Computed values

compound, symmetry, case, method, remark, result, experiment
Si2Ge3C, Imm2, at 10 GPa, LDA, -, lowest q = 0 optical phonon frequency ν_opt (minus sign if imaginary) 82.47 cm-1, -
AgCu₅, P4/mmm, -1.5% uniaxial strain along [110], PBEsol, -, atomic volume 12.2 Å^3/atom, -
ordered Ga₀.₂Al₀.₈P, I-4m2, -, GFN1-xTB (tight binding), -, Voigt–Reuss–Hill shear modulus 37.92 GPa; Hill Young's modulus EH 95.91 GPa; second-order elastic constant C11 126.0 GPa; second-order elastic constant C12 26.84 GPa; second-order elastic constant C13 50.95 GPa; second-order elastic constant C33 101.3 GPa, -
HgSnAsSb, I212121, -, PET-OMAD-S (machine-learned potential), without LO-TO splitting, maximum zone-center phonon frequency (no LO-TO splitting) 200 cm-1, -
Hf₂VSSe₅, P3m1, -, HSE06, doubtful, calculated VBM–CBM gap 0.40 eV, -
Cd₂ScPd₂, C2/m, -, MACE-MPA-0 (machine-learned potential), doubtful, formation enthalpy -0.55 eV atom⁻¹, -
enargite-type Cu₃PS₄, -, -0.8% biaxial strain in the (001) plane, PBEsol, -, E_strain 1.206 meV per atom; half-trace of the in-plane stress tensor (compression negative) -1.453 GPa, -
Ag3CuPd2Sn2, Amm2, -, SevenNet-0 (machine-learned potential), -, bulk modulus B0 100 GPa, -
HfTiP, P4/nmm, -, vdW-DF, -, D(E) averaged from about 0.4 eV below to about 0.4 eV above EF 0.530 states/eV per atom, -
V₂Zn₃, P-1, -, r2SCAN, -, D(E) averaged from about 0.4 eV below to about 0.4 eV above EF 0.512 states/eV per atom; spin polarisation in the vicinity of the Fermi level -13.21 %; largest atomic spin magnetic moment 0.520 Bohr magnetons, -
Ir₄Mg₄AlB, C2/m, -, PBEsol, -, D(E) averaged from about 0.2 eV below to about 0.2 eV above EF 0.348 states/eV per atom; Voigt–Reuss–Hill shear modulus 55.50 GPa; Hill Young's modulus EH 146.7 GPa; isotropic Poisson ratio (VRH) 0.322; longitudinal sound velocity vl (polycrystalline) 4.687 km s⁻¹; polycrystalline shear wave velocity 2.402 km s⁻¹, -
In₂O₃, C2/m, -, AM05, -, atomic volume 12.6 Å^3/atom, In2O3 (R-3c): volume 12.61 Å³/atom (diffraction)
LiSc₂TaO₆, R3, +0.75% biaxial strain in the (0001) plane, PBEsol, -, lowest q = 0 optical phonon frequency ν_opt (minus sign if imaginary) 156.8 cm-1, -
ordered In₁.₅Al₀.₅Se₃, R3, "+1.5% biaxial strain in the (0001) plane, other dimensions held", r2SCAN, without LO-TO splitting, maximum zone-center phonon frequency (no LO-TO splitting) 237 cm-1, -
TiNbGeC, P-3m1, -, HSE06, -, D(E) averaged from about 0.2 eV below to about 0.2 eV above EF 0.316 states/eV per atom, -
TiRhCuGa, F-43m, -, LDA, -, atomic volume 13.3 Å^3/atom, -